DFT results

formula, symmetry, system, theory, remark, result, experimental value
gamma-germanium nitride, Fd-3m, -, revPBE, -, calculated smallest direct gap 1.731 eV, -
2H-Si0.5Ge0.5, -, +3% equibiaxial strain in (0001), LDA, -, volume 22.1 Å3/atom, -
ordered Sn0.25Si0.75, P3m1, -, MS2, -, calculated band gap 0.35 eV, -
In2GaAs2Sb, Imm2, -, MACE-MPA-0 (machine-learned potential), -, volume 29.8 Å3/atom, -
Ga5Al3S8, P3m1, -, PET-MAD-S 1.6+D3(BJ) (machine-learned potential), -, G_H 21.49 GPa; E_Hill 54.22 GPa; elastic modulus C11 121.0 GPa; elastic modulus C12 38.74 GPa; elastic modulus C13 11.28 GPa; elastic modulus C33 39.00 GPa, -
Ni2PCl, P-4m2, -, PET-OMat-S (machine-learned potential), -, volume 15.7 Å3/atom, -
scheelite-type strontium tungstate, -, -, PET-MAD-S 1.6 (machine-learned potential), -, volume 14.6 Å3/atom, -
ScTi6Ta, P-6m2, -, r2SCAN+rVV10, -, mean density of states in a window of roughly ±0.2 eV centred on E_F 0.921 states/eV per atom, -
titanium niobium germanide TiNbGe4, F222, -, r2SCAN, -, maximum first-shell bond length around titanium 2.954 angstrom, -
aluminum antimonide, -, fixed GaSb cell, RPBE, without LO-TO splitting, top zone-centre optical mode 302 cm-1, unstrained AlSb (F-43m): highest zone-centre phonon 319 cm⁻¹ (infrared reststrahlen reflectivity)
ruthenium cobalt nickel silicide RuCoNiSi6, P3m1, -, PBE, -, volume 13.7 Å3/atom, -
β-gallium selenide, -, -0.8% equibiaxial strain in (0001), PBE+D3(BJ), without LO-TO splitting, top zone-centre optical mode 305 cm-1, "unstrained GaSe (hexagonal layered (beta), P63/mmc): highest zone-centre phonon 306.4 cm⁻¹ (single crystal, Raman scattering)"
scandium copper indium oxide ScCu2InO4, P-3m1, -, HSE06, -, calculated band gap 2.10 eV, -
cubic zirconium nitride, -, -, PET-OMAD-S (machine-learned potential), -, G_H 134.4 GPa; E_Hill 339.7 GPa; elastic modulus C11 529.5 GPa; elastic modulus C12 94.55 GPa; elastic modulus C44 96.40 GPa; Poisson's ratio ν_H in the Hill approximation 0.264, "shear modulus 160 GPa, Young's modulus 495 GPa (fcc), C11 471 GPa (rock salt), C12 88 GPa (rock salt), C44 138 GPa (rock salt), Poisson's ratio 0.25"
sodium antimonide NaSb, P2_1/c, -1.6% equibiaxial strain in (100), PET-MAD-S 1.6+D3(BJ) (machine-learned potential), -, ΔE vs. the undeformed cell 2.615 meV per atom; avg. in-plane stress (+ = tension) -0.956 GPa, -
wurtzite aluminum phosphide, P6_3mc, +2% equibiaxial strain in (0001), GFN1-xTB (tight binding), -, volume 22.2 Å3/atom, -
Ge2Sc2Te5, P-3m1, on the lattice of Ge2Au2Te5, PBEsol, -, mean NN distance 2.820 angstrom; ⟨d⟩ from the Sc site to its 6 NNs 2.855 angstrom, -
cementite-type nickel carbide, -, "under uniaxial strain of +3.6% in the [001] direction, other dimensions fixed", r2SCAN, -, mean density of states in a window of roughly ±0.4 eV centred on E_F 0.687 states/eV per atom; ΔE vs. the undeformed cell 11.90 meV per atom; σ_uniaxial (tensile > 0) 11.30 GPa, -
SnSi2Ge3, Imm2, -, GFN1-xTB (tight binding), -, bulk elastic modulus 75 GPa, -
chromium niobium selenide CrNbSe4, P-6m2, -, rev-vdW-DF2, doubtful, mean density of states in a window of roughly ±0.2 eV centred on E_F 0.502 states/eV per atom, -
MoCo8Ni, P3m1, -, EAM (force field), -, volume 11.7 Å3/atom, -
copper disulfide, Cmcm, pressure: 20 GPa, LDA, -, volume 12.6 Å3/atom, "CuS2 (P21) at ambient pressure: volume 15.50 Å³/atom (293 K, diffraction)"
ordered Sn0.2Ge0.8S, I4/mmm, fixed SnGe4Se5 cell, PBE, -, mean NN distance 2.529 angstrom; ⟨d⟩ from the S site to its 6 NNs 2.882 angstrom, -
Sc3Al2InN6, Pmm2, -, HSE06, -, calculated band gap 2.16 eV, -
tin, P6_3/mmc, -, SevenNet-0 (machine-learned potential), without LO-TO splitting, top zone-centre optical mode 156 cm-1, "Sn (beta-Sn, body-centred tetragonal, I41/amd): highest zone-centre phonon 125.1 cm⁻¹ (300 K, Raman scattering)"
BeTiN2, P-6m2, -, LDA, doubtful: it includes the strain energy of another functional's geometry, heat of formation -0.66 eV atom⁻¹, -
lithium gallate, P4_12_12, fixed LiInO2 cell, PBEsol, -, mean NN distance 1.953 angstrom; ⟨d⟩ from the Ga site to its 4 NNs 1.900 angstrom, -
ordered Ga2Se0.5Te2.5, R-3m, -, rev-vdW-DF2, -, mean density of states in a window of roughly ±0.2 eV centred on E_F 0.411 states/eV per atom, -
strontium hafnium titanium oxide Sr2HfTiO6, Amm2, "(001) in-plane biaxial strain of -2.4%, no out-of-plane cell relaxation", MACE-MPA-0+D3(BJ) (machine-learned potential), -, ΔE vs. the undeformed cell 19.47 meV per atom; avg. in-plane stress (+ = tension) -10.51 GPa, -
HfZrSi2O8, Pmm2, -, PBEsol, -, volumetric mass density 5.617 g/cc; mean NN distance 1.860 angstrom; a 3.628 angstrom; lattice constant b 5.968 angstrom; length of lattice vector c 6.198 angstrom; ⟨d⟩ from the Si site to its 4 NNs 1.808 angstrom, -
cubic perovskite rubidium cadmium fluoride, -, -, PBEsol, without LO-TO splitting, top zone-centre optical mode 407 cm-1, -
ordered Hf0.5Ti0.5O2, C2/m, uniaxial strain ∥ [010]: +3%, PBEsol, -, calculated smallest direct gap 2.987 eV, -